Simulation summary

| Crystal | Space group | Case | Functional | Remark | Volume [Å³/atom] | lab value |
|---|---|---|---|---|---|---|
| C3 Ta2 W1 | C2/m | -0.5% biaxial strain parallel to (001) | PET-OMAD-S (machine-learned potential) | - | 11 | - |
| WMoCo2Al4 | Pmm2 | +1% biaxial strain in the (001) plane | PET-OMat-S (machine-learned potential) | not the ground state | 14 | - |
| TiNiSi | F-43m | -1.2% biaxial strain in the (110) plane | DFT-PBE | - | 14 | unstrained TiNiSi (Pnma): volume = 13.19 Å³/atom (diffraction) |
| C14 YOs₂ | - | - | SevenNet-0 (machine-learned potential) | - | 18 | - |
| La2LuAlO6 | C2/m | - | DFT-r2SCAN | - | 13 | - |
| In2Ga2AlAs5 | R3m | R3m order with 29% unlike pairs | MACE-MPA-0 (machine-learned potential) | - | 26 | - |
| Hf1 Mo1 N2 | P3̄m1 | -3% biaxial strain parallel to (101̄0) | MACE-MPA-0 (machine-learned potential) | - | 11 | - |
| Hg1 Pb1 S2 | R3̄m | - | DFT-PBEsol | - | 23 | - |
| hcp Li | - | under uniaxial strain of -1% in the [112̄0] direction | MEAM (force field) | - | 21 | unstrained Li (P63/mmc): volume = 21.34 Å³/atom (78 K, diffraction) |
| AlVAs2Br2 | I-4m2 | +1% biaxial strain in the (001) plane | MACE-MPA-0 (machine-learned potential) | - | 23 | - |
| Hf2 O8 Ti1 Zr1 | P4̄2m | - | MACE-MPA-0 (machine-learned potential) | - | 11 | - |
| Li1 Na1 Nb2 O6 | R3 | +2% biaxial strain parallel to (112̄0) | DFT-PBEsol | - | 12 | - |
| ordered GaTe₀.₇₅S₀.₂₅ | Cmmm | - | DFT-PBE | - | 27 | - |
| Na3AgS2 | Ibam | - | DFT-PBEsol | - | 23 | volume = 23.06 Å³/atom (diffraction) |
| Al2 As2 Ga1 P1 | I4̄m2 | - | DFT-r2SCAN | - | 22 | - |
| Bi1 Li2 S4 Sb1 | Pmma | at 0.5 gigapascals | DFT-r2SCAN | - | 21 | - |
| Al1 Co6 Ta1 | P6̄m2 | - | MACE-MPA-0 (machine-learned potential) | - | 12 | - |
| ordered In₀.₅Ga₁.₅O₃ | R3 | -1% biaxial strain parallel to (0001) | PET-OMAD-S (machine-learned potential) | - | 10 | - |
| Ta1 Zn2 | Fd3̄m | - | DFT-PBEsol | - | 14 | - |
| 3R-MoSSe | R3m | under uniaxial strain of +3% in the [112̄0] direction | vdW-DF2 | - | 22 | - |
| Co1 Ge2 Pd1 Si2 | R3̄m | - | DFT-PBE | - | 16 | - |
| ordered Ga₀.₈Al₀.₂N | I4̄m2 | +1.5% biaxial strain parallel to (100) | DFT-PBEsol | - | 12 | - |
| ordered Mg₀.₇₅Zn₀.₂₅O | Imm2 | under uniaxial strain of +1% in the [100] direction | DFT-PBE | - | 11 | - |
| ordered Ge₀.₅Si₂.₅N₄ | I4̄ | under uniaxial strain of +0.75% in the [110] direction | GFN1-xTB (tight binding) | - | 11 | - |